Simulation summary

With LDA, we obtain for FePt2Ag intermetallic (space group P4/mmm) a D(E) averaged from about 0.2 eV below to about 0.2 eV above E_F of 0.707 states/eV per atom, an average v_F of 4.820 10⁵ m/s, a near-E_F spin polarization of -17.81 %, a highest spin magnetic moment among all atomic sites of 2.671 Bohr magnetons, a MCA energy (positive for easy-axis anisotropy) of 1.237 meV per atom and a MAE density (easy axis if positive) of 14.03 MJ/m³.
Calculations on Ge3 Mo2 Si3 Ti1 (space group C2) (uniaxially strained by +1.2% along [010]) with PBEsol yield a D(E) averaged from about 0.2 eV below to about 0.2 eV above E_F of 0.398 states/eV per atom, an E_strain of 1.943 meV per atom and a longitudinal stress in uniaxial tension (+) or compression (−) of 3.560 GPa.
With PBEsol+SOC, we obtain for Co7Al intermetallic (space group Fm-3m) (+1.6% (001) biaxial strain) a D(E) averaged from about 0.2 eV below to about 0.2 eV above E_F of 1.415 states/eV per atom, a highest spin magnetic moment among all atomic sites of 1.586 Bohr magnetons and a magnitude of the largest atomic orbital magnetic moment of 0.084 Bohr magnetons.
In experiments on CoPt (P4/mmm), the ordered moment is 1.7 μB (for Co, on a powder). In experiments on CoPt (phase not stated), the Young's modulus is 196.13 GPa (tempered after quenching, partly ordered). With r²SCAN, we obtain for CoPt intermetallic (space group Pnma) a D(E) averaged from about 0.2 eV below to about 0.2 eV above E_F of 0.626 states/eV per atom, a near-E_F spin polarization of -57.59 %, a Hill-averaged shear modulus G_H of 76.01 GPa, an isotropic Young's modulus in the Voigt–Reuss–Hill (VRH) scheme of 205.7 GPa, a highest spin magnetic moment among all atomic sites of 2.157 Bohr magnetons and a ν_H of 0.353.
Calculations on Pd4Ag5 intermetallic (space group C2/m) (+1.5% (001) biaxial strain) with MS0 yield a D(E) averaged from about 0.2 eV below to about 0.2 eV above E_F of 0.407 states/eV per atom.
Calculations on Ba3LiMg4 (space group P4/mmm) with r²SCAN yield a D(E) averaged from about 0.2 eV below to about 0.2 eV above E_F of 0.857 states/eV per atom.
Calculations on As5 B1 Ga2 In2 (space group R3m) with TM yield a D(E) averaged from about 0.2 eV below to about 0.2 eV above E_F of 0.035 states/eV per atom.
Calculations on Nb3GaN (space group Cmcm) (-0.8% biaxial strain in the (001) plane) with optB88-vdW yield a D(E) averaged from about 0.2 eV below to about 0.2 eV above E_F of 0.493 states/eV per atom.
Calculations on L12 VRh3 (+2.4% (111) biaxial strain) with M06-SX yield a D(E) averaged from about 0.2 eV below to about 0.2 eV above E_F of 0.319 states/eV per atom and an average v_F of 8.803 10⁵ m/s.
Calculations on strontium nickel silicide (Sr2Ni4Si3) (space group I-4m2) (at the lattice parameters of Sr2Pt4Si3) with PBEsol (remark: doubtful) yield a D(E) averaged from about 0.2 eV below to about 0.2 eV above E_F of 0.804 states/eV per atom.
Calculations on YCu2Si (space group Cmcm) with r²SCAN yield a D(E) averaged from about 0.2 eV below to about 0.2 eV above E_F of 0.443 states/eV per atom.
Calculations on V2Cu intermetallic (space group Fmmm) (+1.6% (001) biaxial strain) with PBEsol yield a D(E) averaged from about 0.2 eV below to about 0.2 eV above E_F of 0.854 states/eV per atom, an average v_F of 3.260 10⁵ m/s, an E_strain of 5.050 meV per atom and an avg. in-plane stress (+ = tension) of 3.914 GPa.
With HSE06, we obtain for CoCuAl (space group I4mm) (at 8 GPa) a D(E) averaged from about 0.2 eV below to about 0.2 eV above E_F of 0.258 states/eV per atom and an average v_F of 7.468 10⁵ m/s.
With AM05, we obtain for Hf3Ni4 (space group I4/mmm) (on the lattice of Ti3Ni4) a D(E) averaged from about 0.2 eV below to about 0.2 eV above E_F of 0.684 states/eV per atom.
With OFR2, we obtain for MnB4 (space group Immm) a D(E) averaged from about 0.2 eV below to about 0.2 eV above E_F of 0.120 states/eV per atom, a near-E_F spin polarization of -19.90 % and a highest spin magnetic moment among all atomic sites of 0.621 Bohr magnetons.
With r2SCAN+D3(BJ), we obtain for CuAl8 intermetallic (space group I4/mmm) a D(E) averaged from about 0.2 eV below to about 0.2 eV above E_F of 0.302 states/eV per atom.
With rev-vdW-DF2, we obtain for WSnS2Se2 (space group R3m) (at 1.5 GPa) a D(E) averaged from about 0.2 eV below to about 0.2 eV above E_F of 0.314 states/eV per atom.
With PBEsol, we obtain for UCd intermetallic (space group P4/mmm) a D(E) averaged from about 0.2 eV below to about 0.2 eV above E_F of 1.815 states/eV per atom, an average v_F of 2.418 10⁵ m/s, a near-E_F spin polarization of 33.77 %, a Hill-averaged shear modulus G_H of 72.40 GPa, an isotropic Young's modulus in the Voigt–Reuss–Hill (VRH) scheme of 170.2 GPa and an elastic stiffness constant C11 of 201.3 GPa.
Calculations on iridium fluoride (IrF4) (space group Fdd2) with LDA yield a D(E) averaged from about 0.2 eV below to about 0.2 eV above E_F of 0.745 states/eV per atom, a near-E_F spin polarization of -81.96 % and a highest spin magnetic moment among all atomic sites of 0.632 Bohr magnetons.
With MN15-L, we obtain for strontium rhodium cadmium nitride (Sr2RhCdN) (space group P4/mmm) (uniaxially strained by -2% along [001]) a D(E) averaged from about 0.2 eV below to about 0.2 eV above E_F of 0.410 states/eV per atom.
Calculations on Pd3 S1 Se4 Sn1 (space group P3m1) with HSE06 yield a D(E) averaged from about 0.2 eV below to about 0.2 eV above E_F of 0.273 states/eV per atom.
Calculations on barium cobalt germanide (BaCo2Ge2) (space group I4/mmm) with MS0 yield a D(E) averaged from about 0.2 eV below to about 0.2 eV above E_F of 0.287 states/eV per atom.
Calculations on Cu5Zn4In intermetallic (space group P4/mmm) with PBEsol yield a D(E) averaged from about 0.2 eV below to about 0.2 eV above E_F of 0.229 states/eV per atom.
With r2SCAN+rVV10, we obtain for SrCuO2 (space group Cmcm) (+2% uniaxial strain along [010], other dimensions held) a D(E) averaged from about 0.2 eV below to about 0.2 eV above E_F of 0.360 states/eV per atom, a near-E_F spin polarization of -67.62 %, a highest spin magnetic moment among all atomic sites of 0.565 Bohr magnetons, an E_strain of 3.283 meV per atom and a longitudinal stress in uniaxial tension (+) or compression (−) of 3.922 GPa.